DFT results

vdW-DF-cx run on PtSSe (space group C2/m), under biaxial strain of +1.2% in the (100) plane finished: V/N = 21.4 Å^3/atom
LDA run on LaZrSi3 (space group P63/mmc) finished: V/N = 20.2 Å^3/atom
optB88-vdW run on Nb2Sn (space group Cmmm) finished: V/N = 19.5 Å^3/atom
GGA-PBEsol run on LiYS2 (space group I41/amd), under biaxial strain of -1.6% in the (001) plane finished: V/N = 19.4 Å^3/atom
OFR2 run on SnGeN2 (space group P63/mmc) finished: V/N = 13.6 Å^3/atom
r2SCAN+rVV10 run on ZrSi2 (space group Cmcm), -1% biaxial strain in the (001) plane finished: V/N = 16.4 Å^3/atom [lab value: unstrained ZrSi2 (Cmcm): volume 16.79 Å³/atom (diffraction)]
GGA-PBEsol run on Cd2Sn2AsP2Sb (space group C2) finished: V/N = 27.8 Å^3/atom
EAM (force field) run on TiWCu (space group P4/nmm) finished: V/N = 15.4 Å^3/atom